Q: What does GAM give for Cr₃Au₅ (Cmmm) (at 6 GPa) (remark: not the ground state)?
A: The computed band gap Eg is 0.00 eV.

Task: estimate the LDA result for lanthanum zirconate (C2/m).
Answer: computed band gap Eg 3.95 eV

Q: What does HSE06 give for Hf₂WCo₃AlGe₂ (Pm) (on the lattice of Ti2WCo3AlGe2)?
A: The computed band gap Eg is 0.00 eV.

Q: What does r2SCAN+D4 give for InGaAlTe3 (Cm) (+2.4% biaxial strain in the (001) plane)?
A: The computed band gap Eg is 1.46 eV.

Q: What does HSE06 give for orthorhombic lanthanum manganite?
A: The computed band gap Eg is 0.00 eV.
Measurements on LaMnO3 (Pnma) find a band gap of 1.1 eV (approximate value).

Task: estimate the OFR2 result for Hf₅Fe (C2/m).
Answer: computed band gap Eg 0.00 eV

Q: What does DD-RSH-CAM give for Y₃GaO₆ (Cmc2₁) (at 10 GPa)?
A: The computed band gap Eg is 6.95 eV.
When Y3GaO6 (Cmc21) at ambient pressure is measured, the band gap is 5.49 eV (powder, UV-visible absorption).

Q: What does BEEF-vdW give for C₆Cl₄S₆Ru₂ (C2/m) (at 2 GPa)?
A: The computed band gap Eg is 1.86 eV.